DFT results

1. CdO₃Zn₂ [I4̄m2, no. 119]: MACE-MPA-0 (machine-learned potential) volume 14 Å³/atom
2. 2H-silicon carbide [P6₃mc, no. 186], uniaxial strain ε = -3% along [11̄00]: PET-MAD-S 1.6+D3(BJ) (machine-learned potential) volume 10 Å³/atom; vs experimental value: unstrained SiC (P63mc): volume 10.34 Å³/atom (diffraction)
3. In3GaTe2Se2 [P3m1]: PBE+D3(BJ) volume 31 Å³/atom
4. BaO₉Sr₂Ti₃ [P3̄m1, no. 164], -1% equibiaxial strain in (0001): MACE-MPA-0 (machine-learned potential) volume 12 Å³/atom
5. AsGa₂N [R3m, no. 160]: PET-OMat-S (machine-learned potential) volume 17 Å³/atom
6. F₆MgRb₂Zn [P4/mmm, no. 123], +0.75% equibiaxial strain in (001): PBEsol volume 14 Å³/atom
7. Ba₂F₃N₃Ru₂ [Fmm2, no. 42], uniaxial strain ε = -1.6% along [100]: PBE volume 20 Å³/atom
8. Si₄V₃Zr [Pm, no. 6]: PBE volume 14 Å³/atom
9. CaMoO₆Zr [P312, no. 149]: MACE-MPA-0 (machine-learned potential) volume 14 Å³/atom
10. TaNb3 [Fm-3m]: PET-OMAD-S (machine-learned potential) volume 18 Å³/atom
11. hexagonal zinc sulfide, -2% equibiaxial strain in (0001): Stillinger-Weber (force field) volume 19 Å³/atom; vs experimental value: unstrained ZnS (P63mc): volume 19.81 Å³/atom (diffraction)
12. FeWZn₂ [P4/mmm, no. 123]: PET-OMat-S (machine-learned potential) volume 14 Å³/atom
13. NbBi [I41md], -0.8% biaxial strain in the (001) plane: PW91 volume 23 Å³/atom
14. ScAlO3 [R3c], -3.6% uniaxial strain along [0001]: PBEsol volume 10 Å³/atom; vs experimental value: unstrained ScAlO3 (Pnma): volume 9.30 Å³/atom (283 K, diffraction)
15. calcium sulfate (CaSO₄) [F4̄3m, no. 216], uniaxial strain ε = -2% along [111]: PET-MAD-S 1.6 (machine-learned potential) volume 25 Å³/atom; vs experimental value: unstrained CaSO4 (Cmcm): volume 12.73 Å³/atom (diffraction)
16. titanium (Ti) [Fm3̄m, no. 225]: GFN1-xTB (tight binding) volume 18 Å³/atom; vs experimental value: Ti (P63/mmc): volume 17.66 Å³/atom (diffraction)
17. InN₄ScZr₂ [Cmmm, no. 65]: PBEsol volume 12 Å³/atom
18. Cd₅S₄Se [Cm, no. 8]: PBEsol volume 25 Å³/atom
19. GaInO₂ [R3m, no. 160]: PBE+D4 volume 16 Å³/atom
20. Au [Fm-3m]: revPBE volume 19 Å³/atom; vs experimental value: volume 16.96 Å³/atom (diffraction)
21. B₇P₈Sc [Pmm2, no. 25]: GFN1-xTB (tight binding) volume 15 Å³/atom
22. NbS₄Sc [I4̄, no. 82]: r2SCAN+D3(BJ) volume 27 Å³/atom
23. L10 FeNi [P4/mmm, no. 123]: AM05 volume 11 Å³/atom; vs experimental value: volume 11.49 Å³/atom (diffraction)
24. BaCo2CN [Fmmm]: PBE volume 17 Å³/atom
25. SbSe₄Ta [P6̄m2, no. 187], -1% equibiaxial strain in (0001): rev-vdW-DF2 volume 24 Å³/atom
26. GeHf₄O₁₆SiSn₂ [P4̄m2, no. 115], uniaxial strain ε = +0.8% along [110]: SevenNet-l3i5 (machine-learned potential) volume 12 Å³/atom
27. Ga3PAs2 [P3m1]: GFN1-xTB (tight binding) volume 23 Å³/atom
28. BiCu₄In [P6̄m2, no. 187]: r2SCAN volume 17 Å³/atom
29. MnFeNi2 [Pmmm]: MACE-MPA-0 (machine-learned potential) (remark: doubtful: it relaxed to a cell whose proportions differ from the given one's by over 8%) volume 12 Å³/atom
30. ruthenium (Ru): PBEsol volume 13 Å³/atom; vs experimental value: volume 13.55 Å³/atom (diffraction)
31. Ba₂CsI₂P [P6̄m2, no. 187]: LAK volume 45 Å³/atom
32. Rb3Au3Sb2 [R-3m], -1.5% uniaxial strain along [0001]: PBEsol+D3(BJ) volume 29 Å³/atom; vs experimental value: unstrained Rb3Au3Sb2 (R-3m): volume 32.49 Å³/atom (diffraction)